First-principles data

| Compound | Space group | Case | Theory | Remark | Computed minimum direct band gap [eV] | experiment |
|---|---|---|---|---|---|---|
| Ga3P2As | Imm2 | (010) surface, 11.7 Å film | HSE06@PBE | - | 2.251 | - |
| (010)-oriented monoclinic ordered CdS0.25Se0.75 surface | Cm, monoclinic | film thickness 8.7 Å | HSE06@PBE | - | 2.327 | - |
| tetragonal sodium carbide (NaC) | I41/acd, tetragonal | (110)-oriented surface, film thickness 11.9 Å | DFT (LDA) | - | 3.182 | - |
| CaZnF4 | I41/a | (001) surface, 11.0 Å film | HSE06@PBE | - | 7.506 | - |
| Ge2N2O | Cmc21 | (010) surface, 8.7 Å film | GLLB-SC | - | 3.405 | - |
| rhombohedral GeSb2Se4 | R3m, rhombohedral | - | DFT (LDA) | doubtful | 0.240 | - |
| CdSiCS | P3m1 | - | hybrid DFT (HSE06) | - | 1.773 | - |
| (110)-oriented zinc-blende gallium phosphide surface | F-43m, cubic | film thickness 5.8 Å | DFT (r2SCAN) | - | 1.064 | bulk GaP (F-43m): smallest direct gap = 2.78 eV (298 K, at zone centre) |
| monoclinic AgAlSSe | Cc, monoclinic | - | DFT-PBE | - | 1.456 | - |
| monoclinic Ga3SeTe2 | Cm, monoclinic | two-dimensional crystal, 1-layer-thick film | r2SCAN+D3(BJ) | - | 1.776 | Ga3SeTe2 (alloy, C2/m): band gap = 1.78 eV (nanostructure, room-temperature photoluminescence) |
| (010)-oriented monoclinic Cd2MgTe4Zn surface | Cm, monoclinic | film thickness 6.9 Å | PBE0@PBE | - | 3.089 | - |
| Ca2SbCl | P3m1 | (11-20) surface, 9.2 Å film | HSE06@PBE | - | 1.895 | - |
| (11-20)-oriented hexagonal lithium peroxide surface | - | film thickness 4.7 Å | PW91 | - | 1.827 | bulk LiO (P63/mmc): optical gap = 3.0 eV (powder, 295 K, UV/Vis diffuse reflectance) |
| rutile (titanium dioxide) | - | (110)-oriented surface, film thickness 13.0 Å | PBE0+D3(BJ)-ATM | - | 4.427 | bulk TiO2 (rutile, P42/mnm): smallest direct gap = 3.2 eV |
| wurtzite GaN | P63mc | - | LAK | - | 2.505 | band gap = 3.5 eV (wurtzite, 300 K) |
| 4H-cadmium iodide | P63mc, hexagonal | - | PBE+D3(BJ) | - | 2.301 | smallest direct gap = 3.8 eV (at an unstated temperature, by optical reflectivity, on a single crystal) |
| 2H-copper gallium oxide | - | - | HSEsol | - | 3.770 | CuGaO2 (Pna21): band gap = 1.47 eV (powder, diffuse reflectance absorption edge) |
| (110)-oriented tetragonal ordered Cs0.5K0.5F surface | P4/mmm, tetragonal | film thickness 5.8 Å | HSE06@PBE | - | 6.157 | - |
| (11-20)-oriented trigonal ordered Hg0.5Zn0.5S surface | P3m1, trigonal | film thickness 5.9 Å | HSEsol | - | 2.783 | - |
| (11-20)-oriented rhombohedral ordered AlP0.5As0.5 surface | R3m, rhombohedral | film thickness 5.9 Å | PBE0@PBE | - | 1.605 | - |
| ScInGa2O6 | P-3m1 | (10-10) surface, 11.5 Å film | DFT-PBEsol | - | 1.959 | - |
| hexagonal boron nitride (BN) | P-6m2, hexagonal | two-dimensional crystal, 4 monolayers | DFT (LDA) | - | 4.240 | BN (hexagonal (h-BN), P63/mmc): smallest direct gap = 6.4 eV (film, 300 K, photocurrent spectroscopy) |
| (100)-oriented orthorhombic Cd2HgSSe2 surface | Imm2, orthorhombic | film thickness 4.3 Å | HSE06@PBE | - | 2.386 | - |
| rhombohedral Bi2GeS2Te2 | R3m, rhombohedral | two-dimensional crystal, 2 monolayers | HSEsol | - | 0.783 | - |
| (100)-oriented tetragonal BiLaOSe2 surface | P4/nmm, tetragonal | film thickness 4.1 Å | DFT-PBEsol | - | 1.047 | - |
| GeSiO4 | Cmmm | (100) surface, 9.2 Å film | DFT-PBE | - | 2.349 | - |
| (100)-oriented tetragonal BaHf2O6Sr surface | I-42m, tetragonal | film thickness 5.9 Å | DFT-PBE | doubtful | 3.457 | - |
| (0001)-oriented α-quartz silica surface | P3221, trigonal | film thickness 5.5 Å | HSE06@PBE | - | 5.543 | bulk SiO2 (P42/mnm): optical gap = 8.75 eV (single crystal, 290 K, optical absorption threshold) |
| (001)-oriented wolframite indium tantalate surface | P2/c, monoclinic | film thickness 10.3 Å | HSE06@PBE | - | 4.466 | - |
| trigonal GeSeSn2Te2 | P3m1, trigonal | - | SCAN | - | 0.415 | - |
| rhombohedral HfO3Sn | R-3, rhombohedral | two-dimensional crystal, 2 monolayers | HSE06@PBE | - | 4.428 | - |
| (11-20)-oriented trigonal GeSi2 surface | P3m1, trigonal | H-passivated thin film, t = 7.8 Å | DFT (LDA) | - | 1.129 | - |